Computed values

| Formula | Symmetry | experimental value | Functional | Result |
|---|---|---|---|---|
| ordered Cd0.2Zn0.8O | #36 | - | r2SCAN | bulk modulus B0 140 GPa |
| Sc2InC MAX phase | - | - | r2SCAN+rVV10 | G-modulus 63 GPa; Young's modulus (Y) 154 GPa |
| Mg2Al2Se3S2 | #164 | - | PBEsol, with HSE06's band energies | acoustic scattering fraction of the p-type resistivity ρac/ρ (nearest 5%) 5 %; momentum relaxation time τm for holes 10 fs; hole mobility parallel to the c axis of a uniaxial crystal 0.0 cm2/V·s; μh (best axis, full matrix elements) 37 cm2/V·s; magnitude of the Seebeck coefficient at a hole concentration of 10¹⁸ cm⁻³ in that model 420 μV K⁻¹; density of states effective mass m*d of holes from HSE06 bands 1.07 m_e |
| Cu2ZnSiSe2S2 | #5 | - | the Bethe-Salpeter equation for an X-ray absorption spectrum (on r2SCAN's bands) | Bethe–Salpeter S 1s photoabsorption cross section at the lowest-energy peak 0.21 Mb |
| BaCuInF7 | #14 | - | r2SCAN+U | bulk modulus B0 53 GPa |
| Ba2Sr2CaTi5O15 | #38 | - | r2SCAN | theoretical Kane parameter Ep for the transition across the lowest direct bandgap 0.00 eV |
| V5S8 | C2/m | - | HSE06 | theoretical band gap Eg 0.98 eV |
| ordered SrGa1.5Al0.5 | #187 | - | r2SCAN | average volume per atom 26.2 Å³ per atom |
| CuMg3O4 | #140 | - | r2SCAN | maximum local magnetic moment 0.55 μ_B; magnetization 0.00 T; magnetic energy difference ΔE = E_other − EFM (lowest-energy other order) -64 meV per magnetic atom |
| ordered W0.875Mo0.125Se2 | #187 | - | r2SCAN+D4 | heat of formation -0.64 eV/atom |
| ordered PdIn0.5Ga0.5 | #194 | - | G₀W₀@r2SCAN | G0W0 electron lifetime at 2 eV 17.3 fs; electron IMFP at 2 eV (G0W0) 14.5 nm; electron IMFP at 5 eV (G0W0) 2.5 nm; quasihole lifetime at 2 eV from one-shot GW 17.9 fs; hole λ_inel (2 eV, G₀W₀) 4.2 nm |
| LuTa3O9 | P21/m | - | r2SCAN | heat of formation -3.29 eV/atom |
| Zn4V2O9 | P21 | - | DD-r2SCANH with spin-orbit coupling | theoretical band gap Eg 4.86 eV |
| beta-TeO3 | - | volume = 11.35 Å³/atom (diffraction) | r2SCAN+rVV10 | average volume per atom 11.3 Å³ per atom |
| La3MnFeS7 | #173 | - | HSE06 | theoretical band gap Eg 2.32 eV |
| hexagonal FeInO3 (21-30) | #194 | - | r2SCAN+U | surface energy σ 1.38 J/m2 |